Calculated properties

Formula, Symmetry, Case, Method, Remark, Result, experiment
C3H5Br5NNb, "Pna2_1, No. 33", -, HISS, -, calculated smallest direct gap 3.078 eV, -
Sr2Au2AsSb, "P-6m2, No. 187", -, r2SCAN, doubtful: it includes the strain energy of another functional's geometry, formation energy -1.02 eV/atom, -
LiCdAlTe3, Cm, -, MVS, -, calculated band gap 2.46 eV, -
ZrCo5NiGe6, Cmm2, -2% biaxial strain in the (010) plane, PBEsol, doubtful: two programs disagree under PBEsol, energy relative to the unstrained cell 14.14 meV/atom, -
Mg2VPt5B2, "P4/mbm, No. 127", -, PBE, -, formation energy -0.47 eV/atom, -
WSe3, "P-42_1m, No. 113", -, HSE06, -, calculated band gap 0.00 eV, -
IrPtAg2Al4, "P4mm, No. 99", -, LDA, doubtful: it includes the strain energy of another functional's geometry, formation energy -0.50 eV/atom, -
Ti5Au7, "C2/m, No. 12", -, PBEsol+DMFT, -, largest lasting moment of a d shell in the paramagnet 0.560 μB; largest instantaneous moment of a d shell 1.719 μB; mass enhancement of the quasiparticles 1.475, -
Pb3Fe2O4Cl2, "I4/mmm, No. 139", -, PBEsol, without LO-TO splitting, highest zone-center phonon frequency 488 cm-1, -
MoH3F3, "R3m, No. 160", at 8 GPa, rev-vdW-DF2, -, hole mass (harmonic mean over directions) 1.488 m_e, -
Fe3CoPdCu, "P3m1, No. 156", -, PBEsol, -, density of states within about 0.2 eV of the Fermi level 0.735 states/eV per atom; spin polarisation near the Fermi level -61.13 %; largest spin moment on one atom 2.616 μB; magnetocrystalline anisotropy (positive for an easy axis) -0.028 meV/atom; magnetocrystalline anisotropy per volume (positive for an easy axis) -0.378 MJ/m³; orbital moment of the most magnetic element 0.053 μB, -
LiPbCoH6, "P3m1, No. 156", -, MGGAC, -, mean electron effective mass 1.05 m_e, -
C14H9I, Pnma, at 6 GPa, HSE06+D3(BJ), doubtful: the cell isn't fully relaxed, volume 8.9 Å³/atom, "C14H9I (Pnma) at ambient pressure: volume 11.48 Å³/atom (293 K, diffraction)"
In2SnSi3O11, P1, -, rev-vdW-DF2, -, volume 14.2 Å³/atom, -
HfTiNbGe, P4mm, -, PBEsol, -, density of states within about 0.2 eV of the Fermi level 0.733 states/eV per atom; mean Fermi velocity 3.454 10⁵ m/s; shear modulus (Hill average) 52.96 GPa; Young's modulus (Hill average) 141.3 GPa; elastic constant C11 186.7 GPa; elastic constant C12 133.3 GPa, -
Sr2Cu3O5, Immm, -2.25% biaxial strain in the (001) plane, r2SCAN, doubtful, energy relative to the unstrained cell 9.670 meV/atom, -